Within DFT (PBEsol), bcc Nb is found to have a cell parameter a of 3.270 Å, a density of 8.824 g/cm^3, a mean NN distance of 2.832 Å, a shortest center-to-vertex distance in the Nb coordination polyhedron of 2.832 Å and a largest Nb–ligand distance in the first coordination shell of 2.832 Å. Experimentally, Nb (Im-3m) has a = 3.3 Å (293 K, X-ray diffraction) and a density of 8.57 g/cm³ (bc cubic, 293 K).

Within vdW-DF-cx, BiHfSrKO6 in F-43m (under biaxial strain of +1.5% in the (001) plane) is found to have a calculated band gap E_g of 0.73 eV.

Ti2Rh3Co3 intermetallic in P-4m2 (under biaxial strain of +0.5% in the (001) plane) was studied in CHGNet 0.3.0 (machine-learned potential), where its mean atomic volume equals 13.2 Å3/atom.

Within DFT (PBE), orthorhombic tridymite (SiO2) in C2221 (+0.75% uniaxial strain along [100]) is found to have a cell parameter a of 5.064 Å, a b-axis length of 8.905 Å, a lattice parameter c of 8.422 Å, a density of 2.102 g/cm^3, a mean NN distance of 1.631 Å and a shortest center-to-vertex distance in the Si coordination polyhedron of 1.625 Å. In experiments on SiO2 (C2221), a = 5.034, b = 8.755, c = 8.212 Å (diffraction, on the paper's own axes). In experiments on unstrained SiO2 (α-tridymite, C2221), the density is 2.26 g/cm³.

Within PBE+D3(BJ), ordered Mg0.25Zn0.75Te in Amm2 (under biaxial strain of +0.75% in the (001) plane) is found to have a mean atomic volume of 29.7 Å3/atom.

Ta2RuN3 in P-6 was studied in DFT (r2SCAN), where its DOS within ~0.2 eV of E_F equals 0.626 states/eV per atom.

HfSi3C2Ge2 in P3m1 was studied in DFT (PBE), where its DOS within ~0.2 eV of E_F equals 0.288 states/eV per atom.

ZnCdSeTe in R3m (-3.6% equibiaxial strain in (10-10), other strain components zero) was studied in Stillinger-Weber (force field), where its lowest q = 0 optical phonon frequency ν_opt (minus sign if imaginary) equals 69.55 cm-1.

the lanthanum tantalum oxide LaTaO4 in P4/mmm (constrained to the LuTaO4 lattice) was studied in DFT (PBEsol), where its mean NN distance equals 2.129 Å and its average La-site bond length (4 nearest neighbors) equals 2.306 Å.

Within vdW-DF-cx, TaMo3S8 in P-6m2 (+4.5% biaxial strain in the (0001) plane) is found to have a mean atomic volume of 19.3 Å3/atom.

Within DFT (PBE), the niobium nitride Nb3N5 in Cmcm is found to have a largest N–ligand distance in the first coordination shell of 2.299 Å.

cubic TiSrO3 in Pm-3m (under biaxial strain of -0.75% in the (001) plane) was studied in DFT (PBEsol) (remark: without LO-TO splitting), where its ω_max(Γ) equals 552 cm-1. As measured, unstrained TiSrO3 (cubic perovskite, Pm-3m) has a highest zone-centre phonon of 546 cm⁻¹ (earlier experimental reports).

Within PW91, ScH2F in P4/mmm (constrained to the InH2F lattice) (remark: without LO-TO splitting) is found to have an ω_max(Γ) of 1604 cm-1.

CdNi3Ge4Se8 in Pm was studied in DFT (PBE), where its density equals 5.339 g/cm^3, its mean NN distance equals 2.410 Å, its cell parameter a equals 9.430 Å, its b-axis length equals 3.864 Å, its lattice parameter c equals 10.41 Å and its lattice parameter β (conventional cell) equals 97.02 deg.

rock-salt NbC in Fm-3m was studied in vdW-DF-cx (remark: without LO-TO splitting), where its ω_max(Γ) equals 545 cm-1. In the lab, NbC (Fm-3m) shows a zone-centre TO phonon of 17 THz (zone-centre optical mode, TO and LO not distinguished).

Within HSE06@PBE, the hafnium oxide HfO2 in Pbca (+2.4% equibiaxial strain in (001), other strain components zero) is found to have a calculated lowest direct band-gap energy E_dir of 5.798 eV. As measured, unstrained HfO2 (phase not stated) has a smallest direct gap of 5.9 eV.

the sodium manganese oxide NaMnO2 in P-1 (under biaxial strain of -1.2% in the (001) plane) was studied in DFT (PBEsol), where its mean atomic volume equals 10.6 Å3/atom. Experimentally, unstrained NaMnO2 (C2/m) has a volume of 10.70 Å³/atom (diffraction).

Within LDA (VWN), 1T-VCl2 in P-3m1 (remark: not the ground state) is found to have a CBM effective mass of 1.19 m_0.

Within revPBE+D3(BJ), MgCaSeTe in R3m is found to have a formation energy per atom of -1.53 eV atom⁻¹.

TbCo6Al6 intermetallic in Immm was studied in DFT (PBE), where its formation energy per atom equals -0.43 eV atom⁻¹.

Within DFT (LDA), VO in I4/mmm (+1.8% shear strain between [110] and [001]) is found to have a DOS within ~0.4 eV of E_F of 0.801 states/eV per atom, a maximum local spin moment of 1.420 μB, a strain energy per atom of -0.529 meV/atom and a shear stress τ of -1.055 GPa.

Within PET-MAD-S 1.6 (machine-learned potential), Ca4PNbS8 in C2/m is found to have a G_VRH of 27.27 GPa and an isotropic Young's modulus in the Voigt–Reuss–Hill (VRH) scheme of 70.51 GPa.

the cesium carbide CsC8 in P6/mmm was studied in PET-OMat-S (machine-learned potential), where its mean atomic volume equals 14.8 Å3/atom.

Within GW (G0W0@PBE), the gallium aluminum oxide GaAlO3 in R32 is found to have a calculated band gap E_g of 6.33 eV. Experimentally, GaAlO3 (alloy, R-3c) has a band gap of 6.45 eV (film, XPS energy-loss onset).